DFT results

compound & symmetry & case & functional & remark & result & experimental value \\
\hline
Al4CdIr4Li3Rh4 & P-43m, #215 & - & SOGGA & - & calculated band gap 0.0 eV & - \\
Al2Co3Fe & P4/mmm, #123 & +1% uniaxial strain along [001], other dimensions held & DFT (r2SCAN) & - & net magnetic moment 0.9 μB per atom & - \\
HfNbO6Sr2 & P4/mmm, #123 & - & PBEsol+DMFT & - & calculated band gap 0.0 eV & - \\
CuFO2 & C222_1, #20 & on the lattice of AuO2F & HSE06+D3(BJ) & - & calculated smallest direct gap 1.544 eV & - \\
Al2Cu4NiTi & Pmmm, #47 & - & DFT (r2SCAN) & - & formation energy -0.2 eV per atom & - \\
Ge2O6Sn & P-31m, #162 & - & DFT-PBEsol & - & formation energy -1.8 eV per atom & - \\
SrSnS2 & Amm2 & - & r²SCAN+rVV10 & - & volume 25 Å³ per atom & - \\
Ag7In & Fm-3m, #225 & - & PET-OMat-S (machine-learned potential) & - & shear modulus (Hill average) 21.26 GPa; Young's modulus (Hill average) 58.83 GPa; elastic constant C11 98.51 GPa; elastic constant C12 77.27 GPa; elastic constant C44 33.72 GPa; Poisson's ratio (Hill average) 0.384 & - \\
Cu4MgP2 & R-3m, #166 & - & DFT-PBEsol & - & formation energy -0.2 eV per atom & - \\
BPt2 & Pnnm, #58 & at 16 GPa & DFT (r2SCAN) & - & calculated band gap 0.0 eV & - \\
NbPtS6Sn & P3m1, #156 & - & hybrid DFT (HSE06) & - & density of states within about 0.2 eV of the Fermi level 0.184 states/eV per atom & - \\
hafnium pentatelluride & Cmcm, #63 & on the lattice of CrTe5 & hybrid DFT (HSE06) & - & calculated band gap 0.0 eV & unstrained HfTe5 (Cmcm): band gap = 0.03 eV (single crystal, Arrhenius fit of resistivity) \\
Fe5Pt3 & I4/mmm, #139 & - & SCAN+rVV10 & - & net magnetic moment 2.0 μB per atom & - \\
Ta2Sn3SSe9 & P3m1 & - & r²SCAN+rVV10 & - & lattice constant a 3.686 Å; lattice constant c 31.04 Å; density 6.641 g/cm³; mean distance to the nearest neighbour 2.648 Å & - \\
CoNi2Sn3 & P-3m1 & - & r²SCAN+rVV10 & - & calculated band gap 0.0 eV & - \\
Al2Be8CoIr & P-4m2, #115 & -0.5% uniaxial strain along [100] & DFT-PBEsol & - & volume 9 Å³ per atom & - \\
InNi4Sc & F-43m, #216 & - & MGGAC & - & calculated band gap 0.0 eV & - \\
C4H7BrINS2 & Cc, #9 & - & r²SCAN+D3(BJ) & - & volume 14 Å³ per atom & volume = 14.56 Å³/atom (293 K, diffraction) \\
Ga3Y & I4/mmm, #139 & - & MACE-MPA-0 (machine-learned potential) & - & volume 20 Å³ per atom & - \\
rock-salt VN & Fm-3m & at 4 GPa & MACE-MPA-0 (machine-learned potential) & - & volume 8 Å³ per atom & VN (Fm-3m) at ambient pressure: volume = 8.79 Å³/atom (diffraction) \\
AgCoCuIr & Pmm2, #25 & - & HSE12s & doubtful: it relaxed to a cell whose proportions differ from the given one's by over 8% & calculated band gap 0.0 eV & - \\
CCuNO & P2_1/m, #11 & -1.5% biaxial strain in the (001) plane & PET-OMat-S+D3(BJ) (machine-learned potential) & - & volume 13 Å³ per atom & - \\
GeSc2Se4 & P1, #1 & P1 order with 50% unlike pairs & hybrid DFT (HSE06) & - & density 4.661 g/cm³; mean distance to the nearest neighbour 2.647 Å; lattice constant a 7.410 Å; lattice constant b 7.597 Å; lattice constant c 7.828 Å & - \\
CoHfSi & Pnma, #62 & +2% biaxial strain in the (010) plane, other dimensions held & DFT-PBEsol & - & density of states within about 0.4 eV of the Fermi level 0.697 states/eV per atom; energy relative to the unstrained cell 14.57 meV/atom; mean in-plane stress, positive in tension 8.065 GPa & - \\